compound; space group; observed; functional; incompressibility [GPa]
Mg5I2O12; R-3; -; r2SCAN; 136
CsRbKAuPb3Sn; Pmn21; -; r²SCAN+rVV10; 17
HfZrFe4; F-43m, #216; -; r2SCAN; 144
Nb2Fe; I4/mmm, #139; -; PBEsol; 201
Mg2Co; Fm-3m, #225; -; r2SCAN; 42
Ca2SiO4; Pna21, #33; Ca2SiO4 (P21/c): bulk modulus 103 GPa (powder); r2SCAN; 95
Y5FeRu; Cc; -; r2SCAN; 53
Co3Ga2Al2; R-3m, #166; -; r2SCAN; 134
SiBI7; R3, #146; -; r2SCAN; 3
ScZr4Ti3Fe16; P3m1, #156; -; r2SCAN; 138
Cs4Ag2VPS8; P1; -; r2SCAN; 15
AgFe2SnC2O4F12; C2/m, #12; -; r²SCAN+rVV10; 46